hexagonal InGaO3 (space group P63/mmc) (-0.8% uniaxial strain along [0001]) was studied in PBEsol (remark: without LO-TO splitting), where its highest phonon wavenumber at q = 0 (without LO–TO splitting) equals 658 cm-1.
rock salt zinc monoxide was studied in revTPSS, where its ΔE relative to the WZ phase equals 33.91 meV per atom.
Within PBEsol, hexagonal diamond Sn (space group P63/mmc) is found to have a volume per atom of 34.8 Å3/atom. Experiment gives Sn (I41/amd) a volume of 27.05 Å³/atom (diffraction).
Within PBEsol, BaMg<sub>2</sub>P<sub>2</sub> (space group P-3m1) (remark: without LO-TO splitting) is found to have a highest phonon wavenumber at q = 0 (without LO–TO splitting) of 302 cm-1.